First-principles data

WZr3Si4 (Pm); DFT (PBE); volume 16.7 A^3/atom
La2FeAlO6 (R-3), biaxial ε∥ = -1.5%, (0001) plane; CHGNet 0.3.0 (machine-learned potential) (remark: not the ground state); volume 11.6 A^3/atom
CoAuSi2As2 (R3m); DFT (PBE); volume 17.2 A^3/atom
KNO3 phase IV (Pnma); PET-MAD-S 1.6+D3(BJ) (machine-learned potential); volume 15.0 A^3/atom [observed: volume 15.96 Å³/atom (298 K, diffraction)]
HfWO5 (I4mm); PET-OMat-S (machine-learned potential); volume 19.8 A^3/atom
ordered NiSi0.25Ge0.75 (Pm), biaxial ε∥ = -0.8%, (100) plane; DFT (LDA); volume 12.4 A^3/atom
FeCo3 (Pmmm), +2% uniaxial strain along [010]; EAM (force field); volume 11.3 A^3/atom
Ga2AlPAs2 (I-4m2), +1.5% uniaxial strain along [100]; PET-OMAD-S+D3(BJ) (machine-learned potential); volume 21.4 A^3/atom